1. CaIr2O6 (space group P-31m), (10-11) surface, 9.9 Å film: DFT-r2SCAN (remark: doubtful) electron affinity (EA) 5.2 eV
2. β-GaSe (space group P63/mmc): HSE12 computed largest gap near E$_{F}$ 2.187 eV, computed E$_{gap}$ (HOMO-LUMO) 2.187 eV [expt.: band gap 1.98 eV (295 K, optical absorption)]
3. Sc2WBiO8 (space group Cmmm), (010) surface, 10.3 Å film: DFT-HSE06 (remark: doubtful: it includes the strain energy of another functional's geometry) surface energy σ 0.6 J m-2
4. MgIn$_{2}$SnAs$_{4}$ (space group I$\bar{4}$2m), Pb atom occupying an In lattice site, 1 in 10: DFT-PBEsol energy of substitution 1.1 eV
5. CaSnO3 (space group R-3), Ga substituting for Sn, 25% Ga: DFT-PBEsol net μ$_{spin}$ per cell 1 Bohr magnetons, maximum site-projected spin moment 0.158 Bohr magnetons
6. Sr$_{2}$YCu$_{3}$O$_{6}$, (101) film, about 11 Å thick (on the ordered crystal's own axes), with Ag for the outermost Cu: DFT-PBEsol (remark: doubtful) DOS near E$_{F}$ (about ±0.2 eV) 0.326 states/eV per atom
7. Mg$_{2}$Sc$_{2}$Ni (space group Fmmm): DFT-r2SCAN DOS near E$_{F}$ (about ±0.4 eV) 0.595 states/eV per atom
8. ordered Sr$_{0.5}$Ca$_{0.5}$N$_{2}$ (space group C2): PBEsol+U DOS near E$_{F}$ (about ±0.4 eV) 0.444 states/eV per atom